First-principles data

According to rVV10, a freestanding sheet of monoclinic TiZrHf₂Se₈ (C2/m) (2-layer slab) has a VBM depth below vacuum of 5.7 eV.

Experiment gives Ba2CoGe2O7 (P-421m) an ordered moment of 2.7 μB (melilite type, orthorhombic Cmm2 description, single crystal, for Co, 4 K, spherical neutron polarimetry). At the r²SCAN level, Ba2CoGe2O7 (P-421m) shows a highest spin moment of any atom of 2.550 Bohr magnetons.

At the SOGGA level, the (100) surface of ZrPd3 (I4/mmm) (4.0 Å film) shows a specific surface energy of 2.3 J m-2.

At the r2SCAN+SOC level, the (101) surface of Ca5Pd4Ag (P4/mmm) (10.3 Å film) (remark: doubtful: it includes the strain energy of another functional's geometry) shows a specific surface energy of 1.2 J m-2.

According to HSE06, a freestanding sheet of orthorhombic FeGeOSe (Pca2₁) (1 ML) (remark: not the ground state) has a net magnetic moment μ of 1.0 Bohr magnetons per atom.

According to r²SCAN, the (100) face of orthorhombic Zn₂CdTe₃ (Cmc2₁) (d_slab = 19.7 Å) has a VBM depth below vacuum of 5.5 eV.

According to PBEsol, the (112̄0) face of hexagonal LiO (P6̄m2) (d_slab = 6.2 Å) has a CBM depth below vacuum of 2.2 eV.

According to r²SCAN, neutral antisite cobalt on the nickel sublattice (next to 8 Al, 2 Co and 4 Rh) in triclinic Al₇Ni₃CoRh₃ (P1) (28 atoms/cell) has an average outward breathing displacement of the defect's nearest neighbours of -0.010 Å and a maximum host-atom displacement Δr_max of 0.026 Å.

At the PBEsol level, the (112̄0) face of rhombohedral YbCsS₂ (R3̄m) (d_slab = 7.9 Å) (remark: 4f levels left out) shows a CBM depth below vacuum of 1.9 eV.

At the HSE03 level, the (100) face of tetragonal GaAg₂BO₄ (I4̄) (d_slab = 9.7 Å) shows a theoretical minimum vertical band gap of 2.213 eV.

According to HSE06, chlorine at the tellurium position in tetragonal NaRb₅O₂Te (P4/mmm) (1 out of 4) has a highest spin moment of any atom of 0.008 Bohr magnetons.

At the HSE06 level, Ag4CuAl3 (P2/m) (remark: doubtful: it includes the strain energy of another functional's geometry) shows an enthalpy of formation of 0.0 eV atom⁻¹.